DFT results

At the r²SCAN level, NiO in P42/mmc shows a unit-cell parameter a of 2.789 Å and a unit cell dimension c of 4.959 Å.
According to GGA-PBEsol, a (110)-oriented Ti3NbN4 surface in P4/mmm (slab thickness = 8.6 Å) has a density of states within about 0.2 eV of the Fermi energy of 0.448 states/eV per atom.
According to HSE, a Sb_Ge center in scheelite HfGeO4 (substitution level 1/4) has a calculated widest band gap in the vicinity of the Fermi level of 2.590 eV, a calculated energy separation between the highest filled and lowest empty states of 1.063 eV, a M_tot per cell of 0.981 Bohr magnetons and a largest on-site spin moment of 0.262 Bohr magnetons.
According to LDA, a two-dimensional crystal of BN in P-6m2 (2-layer-thick film) has a cleavage energy E_cl of 0.16 J m⁻².
At the PBE0+D4 level, a (100)-oriented Mg3Zn2HgO6 surface in C2 (slab thickness = 9.8 Å) shows an electron affinity (EA) of 3.77 eV.
According to RPBE, a (110)-oriented HfZrO4 surface in I4_1/a (slab thickness = 3.6 Å) (remark: doubtful: it includes the strain energy of another functional's geometry) has a surface formation energy of 0.68 J m⁻².
At the HSE03 level, a two-dimensional crystal of WMoS2Se2 in Cm (3-layer-thick film) shows a calculated VBM–CBM gap of 1.36 eV. In the lab, WMoS2Se2 (alloy, P63/mmc) shows an optical gap of 1.74 eV (nanostructure, UV-Vis absorbance).
At the GGA-PBEsol level, a (110) film of CoPt (about 11 Å thick) shows a vacuum work function of 5.25 eV.
According to PET-OMat-S (machine-learned potential), a neutral Cu-on-Al antisite (next to 3 Al, 3 Cu, 1 Ir and 4 Mo) in Mo3IrCuAl3 in P3m1 (32-atom cell, from the pure elements) has a defect formation energy of 0.91 eV.
At the GGA-PBEsol level, a (110)-oriented CaYAsS surface in P4/mmm (slab thickness = 11.4 Å) shows an IP of 3.99 eV.
According to GGA-PBEsol, a (11-20) surface slab of TaC (roughly 8 Å in thickness, outermost Ta sites occupied by Nb) has a mean NN distance of 2.139 Å, a distance between the outermost atomic planes of 5.870 Å and a distance from a substituted site to the nearest host atom in the film of 2.033 Å.
At the GGA-PBEsol level, HfPdSi in Pnma (remark: doubtful: it includes the strain energy of another functional's geometry) shows a formation enthalpy of -1.02 eV/atom.
At the GGA-PBE level, a (110)-oriented ZrCrRu2 surface in P4/mmm (slab thickness = 6.7 Å) shows a density of states within about 0.2 eV of the Fermi energy of 1.437 states/eV per atom, an electron spin polarization in an energy window around E_F of 38.85 % and a largest on-site spin moment of 2.607 Bohr magnetons.
At the GGA-PBE level, Mg2Zn3O5 in Imm2 shows a bulk modulus K of 123 GPa.
According to PET-OMat-S (machine-learned potential), Ca2Si2As2PBr3 in Cm has a volume per atom of 27.8 Å³/atom.
According to GGA-PBE, LuZrAu4 in C2/m has a unit-cell parameter a of 9.598 Å, a cell parameter along the b axis of 3.657 Å, a unit cell dimension c of 7.248 Å, a density of 14.85 g/cm³, a mean NN distance of 2.936 Å and a β (conventional cell) of 112.1 degrees.